{"compound": "Ba4BiOSb", "space_group": "I4mm", "method": "PET-OMAD-S (machine-learned potential)", "shear modulus (Hill average) [GPa]": 16.76, "Young's modulus (Hill average) [GPa]": 42.51, "elastic constant C11 [GPa]": 54.50, "elastic constant C12 [GPa]": 25.60, "elastic constant C13 [GPa]": 16.73, "elastic constant C33 [GPa]": 49.79}
{"compound": "intermetallic Ta2VMo3", "space_group": "P4/mmm", "method": "DFT (PBEsol)", "volume [Å³/atom]": 15.6}
{"compound": "intermetallic Pt5Au", "space_group": "P4/mmm", "method": "MS1", "density of states within about 0.2 eV of the Fermi level [states/eV per atom]": 1.341}
{"compound": "t-lanthanum niobate", "system": "uniaxially strained by -1.5% along [001]", "method": "HISS+SOC", "calculated smallest direct gap [eV]": 6.629, "experiment": "LaNbO4 (C2/c): optical gap 4.35 eV (from a fit that allows for excitons, at an unstated temperature, by diffuse reflectance, on a powder)"}
{"compound": "Pb3MgSe2Te2", "space_group": "R3m", "system": "+2% biaxial strain in the (10-10) plane", "method": "DSH+SOC", "calculated band gap [eV]": 0.35}
{"compound": "barium disilicide", "space_group": "P6/mmm", "system": "uniaxially strained by +1% along [11-20]", "method": "r2SCAN meta-GGA", "mean transverse strain [%]": -0.411}
{"compound": "rutile stannic oxide", "system": "uniaxially strained by +1.2% along [001]", "method": "mBEEF", "volume [Å³/atom]": 12.2, "experiment": "unstrained SnO2 (P42/mnm): volume 11.97 Å³/atom (diffraction)"}
{"compound": "ordered In0.4Al0.6As0.6P0.4", "space_group": "Imm2", "system": "under 2 GPa", "method": "r2SCAN meta-GGA", "lattice constant a [Å]": 4.039, "lattice constant b [Å]": 4.039, "lattice constant c [Å]": 28.62, "density [g/cm³]": 4.248, "mean distance to the nearest neighbour [Å]": 2.450, "shortest distance from P to its first shell of neighbours [Å]": 2.396}
{"compound": "intermetallic Ca2Co3Au", "space_group": "R-3m", "system": "(10-10) in-plane biaxial strain of -2%", "method": "HISS", "remark": "doubtful: this method may have relaxed the cell to another structure than the given one", "magnetic moment [μB/atom]": 0.84}
{"compound": "intermetallic MoPtZn", "space_group": "P4mm", "method": "MS1", "density of states within about 0.2 eV of the Fermi level [states/eV per atom]": 0.520}
{"compound": "SSe7Ti3W", "space_group": "P3m1", "method": "r2SCAN+D3(BJ)", "volume [Å³/atom]": 21.4}
{"compound": "intermetallic AuAg2Sn", "space_group": "C2/m", "method": "DFT (PBEsol)", "density of states within about 0.4 eV of the Fermi level [states/eV per atom]": 0.307}
{"compound": "CsCl-type InLa", "method": "BEEF-vdW", "density of states within about 0.2 eV of the Fermi level [states/eV per atom]": 0.617, "mean Fermi velocity [10⁵ m/s]": 3.502, "Drude plasma energy (mean over directions) [eV]": 3.041, "resistivity times mean free path, ρλ (mean over directions) [10⁻¹⁶ Ω m²]": 29.36}
{"compound": "intermetallic BaY", "space_group": "P-6m2", "method": "r2SCAN meta-GGA", "volume [Å³/atom]": 42.8}
{"compound": "ordered W1.5Mo0.5Ru", "space_group": "P4/mmm", "method": "DFT (PBEsol)", "volume [Å³/atom]": 15.0}
{"compound": "ordered Na0.5Li0.5BeBi", "space_group": "P-3m1", "method": "PET-OMAD-S (machine-learned potential)", "lowest optical phonon at the zone centre (negative if imaginary) [cm⁻¹]": 29.87}
{"compound": "Cu2InGaS4", "space_group": "I-4", "method": "HSE06 hybrid DFT", "volume [Å³/atom]": 20.2}
{"compound": "intermetallic TaAgCu2", "space_group": "P4/mmm", "method": "HSE06 hybrid DFT", "remark": "doubtful: it includes the strain energy of another functional's geometry", "formation energy [eV/atom]": 0.19}
{"compound": "ordered Na0.5Li0.5AuPbTe2", "space_group": "P2", "system": "-3% axial strain along [100] at fixed cross-section", "method": "DFT (PBEsol)", "energy relative to the unstrained cell [meV/atom]": 3.620, "uniaxial stress, positive in tension [GPa]": -1.325}
{"compound": "Ag2InGaO4", "space_group": "P-3m1", "method": "MS-B86bl", "formation energy [eV/atom]": -0.99}
{"compound": "Ba3Bi2Ca3H3Sb", "space_group": "R32", "system": "under 8 GPa", "method": "DFT (PBEsol)", "lowest optical phonon at the zone centre (negative if imaginary) [cm⁻¹]": 43.42}
{"compound": "ordered In0.25Ga0.5Al0.25As", "space_group": "Cm", "method": "r2SCAN+rVV10", "remark": "doubtful: it includes the strain energy of another functional's geometry", "formation energy [eV/atom]": -0.44}
{"compound": "hafnium ruthenium iodide (HfRuI6)", "space_group": "P-31m", "method": "HLE16", "remark": "doubtful", "mean electronic relative permittivity": 4.908, "long-wavelength refractive index (mean over directions)": 2.215}
{"compound": "magnesium manganese phosphide (MgMnP)", "space_group": "P4/nmm", "method": "SOGGA", "density of states within about 0.2 eV of the Fermi level [states/eV per atom]": 0.514, "spin polarisation near the Fermi level [%]": -29.94, "largest spin moment on one atom [μB]": 1.557}
{"compound": "AgCdNaO4Si", "space_group": "I-4", "method": "HSE06 hybrid DFT", "calculated smallest direct gap [eV]": 2.879}
{"compound": "CaKRbSe4Zn2", "space_group": "Cm", "method": "AM05", "remark": "doubtful: it includes the strain energy of another functional's geometry", "formation energy [eV/atom]": -1.15}
{"compound": "intermetallic Hf2NiAl3", "space_group": "R-3m", "method": "HSE06 hybrid DFT", "lowest optical phonon at the zone centre (negative if imaginary) [cm⁻¹]": 117.3}
{"compound": "rubidium sodium indium bromide (Rb2NaInBr4)", "space_group": "P2/m", "method": "r2SCAN meta-GGA", "static dielectric constant": 10.0}
{"compound": "ordered ZrPtSe3.5Te0.5", "space_group": "P3m1", "method": "rVV10", "bulk modulus [GPa]": 42}
{"compound": "Mg2LuAg", "space_group": "F-43m", "method": "HSEsol", "density of states within about 0.2 eV of the Fermi level [states/eV per atom]": 0.464, "mean Fermi velocity [10⁵ m/s]": 6.109}
{"compound": "ordered AlP0.5Sb0.5", "space_group": "R3m", "method": "DFT-LDA", "calculated band gap [eV]": 0.37}
{"compound": "AsCdGaS", "space_group": "R3m", "system": "(0001) in-plane biaxial strain of +1%", "method": "HSE12", "calculated band gap [eV]": 1.63}